Benchmark for NH4(C2HO4)(C2H2O4)·2H2O (P-1)

Volume: expt.: 9.01 Å³/atom (298 K, diffraction); 8.80 Å³/atom (100 K, diffraction) | calculated: CHGNet 0.3.0+D3(BJ) (machine-learned potential) 8.473 Å³/atom; r2SCAN+rVV10 8.35 Å³/atom; rVV10 8.749 Å³/atom
Band gap: expt.: 4.01 eV (optical gap) | calculated: HSE06+D3(BJ) 4.86 eV; rVV10 3.14 eV; r2SCAN+D3(BJ) 3.54 eV; optB86b-vdW 3.15 eV; DFT-HSE06 4.98 eV; rev-vdW-DF2 3.18 eV; DSH 7.88 eV; r2SCAN+rVV10 3.66 eV